In experiments on unstrained LiCoO2 (rhombohedral layered, R-3m), the highest zone-centre phonon is 595 cm⁻¹ (Raman spectroscopy). layered LiCoO2 (+1.5% uniaxial strain along [0001]) was studied in vdW-DF-cx (remark: without LO-TO splitting), where its highest zone-center phonon equals 576 cm-1.